Task: estimate the HSE06+D3(BJ) result for I₄KSb (No. 12).
Answer: calculated direct gap Eg,dir 2.250 eV and hole effective mass (harmonic mean over directions) 0.509 m₀

Task: estimate the LDA result for HfTa (No. 221) (-2.25% biaxial strain in the (001) plane).
Answer: lowest zone-center optical phonon frequency (negative if imaginary) 141.0 cm-1

Q: What does LDA give for C₇H₇Cl₂CuN₇ (No. 2)?
A: The magnetic moment per atom is 0.04 μ_B/atom.

Task: estimate the PBEsol result for AlGaRb₂S₄ (No. 5) (remark: doubtful: the cell may not be fully relaxed).
Answer: ∠(a, c) of the conventional cell 90.70 degrees

Task: estimate the r2SCAN+D4 result for Ag₃CuS₂ (No. 88).
Answer: calculated direct gap Eg,dir 1.374 eV
Measurements on Ag3CuS2 (room-temperature tetragonal, I41/amd) find a band gap of 1.05 eV (powder, 300 K, diffuse reflectance).

Q: What does HISS give for CsCl-type ruthenium monoaluminide (+4.5% shear strain between [001] and [110])?
A: The electronic density of states near the Fermi level (within about 0.2 eV) is 0.552 states/eV per atom, the average band velocity magnitude at EF is 7.100 10⁵ m/s, the E(ε) − E(0) is 11.43 meV per atom and the shear stress component is 6.078 GPa.

Task: estimate the PBEsol result for Li₃AsO₄ (lithium orthoarsenate) (No. 218) (-1.5% biaxial strain in the (001) plane).
Answer: electron band mass 0.58 m₀

Task: estimate the PET-MAD-S 1.6 (machine-learned potential) result for K₃MgP₂Rb (No. 160).
Answer: bulk modulus B 17 GPa

Task: estimate the PBEsol result for Ge₄Ir₅RuTa₂ (No. 139) (+1.6% biaxial strain in the (001) plane) (remark: doubtful).
Answer: E(ε) − E(0) 10.05 meV per atom

Q: What does PBEsol give for KLaS₂ (potassium lanthanum sulfide) (No. 166)?
A: The Debye temperature from elastic constants is 280.7 K.

Q: What does r2SCAN give for Ta7Cu6 (R-3m)?
A: The a-axis length is 4.961 Å, the c-axis length is 27.34 Å, the theoretical density is 14.09 g cm⁻³, the average nearest-neighbor distance ⟨dNN⟩ is 2.578 Å, the min. Cu–1NN distance is 2.440 Å and the first-shell Cu bond distance (max.) is 3.014 Å.

Q: What does r2SCAN give for HfNbAg (I4mm)?
A: The electronic density of states near the Fermi level (within about 0.2 eV) is 0.610 states/eV per atom, the average band velocity magnitude at EF is 4.311 10⁵ m/s, the Voigt–Reuss–Hill shear modulus is 32.99 GPa, the Young's modulus (Voigt–Reuss–Hill average) is 91.31 GPa, the stiffness matrix element C11 is 227.1 GPa and the stiffness matrix element C12 is 62.33 GPa.

Q: What does PBEsol give for body-centered cubic elemental lead?
A: The electronic density of states near the Fermi level (within about 0.2 eV) is 0.572 states/eV per atom and the average band velocity magnitude at EF is 13.44 10⁵ m/s.

Q: What does PBEsol give for BiVCl6 (R-3) (-2% uniaxial strain along [0001])?
A: The electronic density of states near the Fermi level (within about 0.2 eV) is 0.681 states/eV per atom, the spin polarisation near the Fermi level is 100 %, the maximum site-projected spin moment is 1.804 μB, the E(ε) − E(0) is 1.192 meV per atom and the tension-positive uniaxial stress is -0.776 GPa.

Q: What does MACE-MPA-0 (machine-learned potential) give for AsSeU (No. 129)?
A: The bulk modulus B is 82 GPa.
As measured, it has a bulk modulus of 99 GPa.

Q: What does PET-OMat-S (machine-learned potential) give for Li₂MoF₆ (lithium hexafluoromolybdate(IV)) (No. 149) (-0.5% biaxial strain in the (0001) plane)?
A: The E(ε) − E(0) is 0.165 meV per atom and the average of the two in-plane principal stresses (tension taken as positive) is -0.448 GPa.